DFT-PBEsol gives monoclinic magnesium zinc cadmium sulfide (Mg₄ZnCdS₆) [C2] a theoretical band gap E_g of 1.28 eV.
PET-MAD-S 1.6 (machine-learned potential) gives monoclinic NbMo₃Se₆Te₂ [Cm] (remark: doubtful: it includes the strain energy of another functional's geometry) a formation energy per atom of -0.68 eV atom⁻¹.
DFT (LDA) gives cubic C₄H₁₂Br₄FeP [F4̄3m] (+2% isotropic strain within the (001) plane) a magnetic moment per atom of 0.23 Bohr magnetons per atom.
PET-OMat-S (machine-learned potential) gives monoclinic Pb₃SnSeTe₂S [C2] a largest normal-mode wavenumber at the simulation cell's Brillouin-zone center of 177.7 cm-1.
DFT-PBEsol gives hexagonal titanium gallium nitride (Ti₃GaN₂) [P6₃/mmc] (pressure: 7.5 GPa) a theoretical band gap E_g of 0.00 eV.
DFT-r2SCAN predicts that tetragonal Mn-Fe-Pd-Ni compound MnFe₂PdNi₂ [P4mm] has a lattice parameter along the a axis of 2.663 angstrom, a unit-cell parameter c of 10.51 angstrom, a density ρ of 8.697 g/cm3 and a mean nearest-neighbor separation of 2.533 angstrom.
DFT-HSE06 predicts that Ag2Al2STe3 [P1] (P1 order with 50% unlike pairs) has a theoretical band gap E_g of 2.14 eV.
PBE0 gives CoPS [Pca21] a strong-absorption onset (α = 10 μm⁻¹) of 3.286 eV, a spectral reflectance at 589 nm of 35.12 %, a n(589 nm) of 3.909, a k at 589 nm of 0.000, a n(193 nm) of 2.298 and a k at 193 nm of 2.439.
MACE-MPA-0 (machine-learned potential) gives trigonal SrCuO₆I [P312] a volume per atom of 14.2 Å3/atom.
DFT-r2SCAN gives orthorhombic Ta-Ni compound TaNi₃ [Pmmn] (ε_[100] = +2%, uniaxial) a volume per atom of 12.1 Å3/atom. Experimentally, unstrained TaNi3 (Pmmn) has a volume of 12.22 Å³/atom (diffraction).
DFT-PBEsol gives rock-salt TlCl (-1% isotropic strain within the (110) plane) a density ρ of 6.339 g/cm3, a mean nearest-neighbor separation of 3.133 angstrom, a shortest Tl–neighbor distance in the first coordination shell of 3.133 angstrom, a distance from thallium to the furthest atom in its first coordination sphere of 3.167 angstrom and a (110) out-of-plane strain of 1.098 %. Experimentally, unstrained TlCl (NaCl structure, Fm-3m) has a density of 6.37 g/cm³.
DFT-PBEsol gives rhombohedral ordered Cd₀.₄Hg₀.₂Zn₀.₄Te [R3m] (R3m atomic arrangement with 30% mixed pairs) a total energy minus that of the R3m configuration in which 20% of pairs are unlike of -0.397 meV/atom.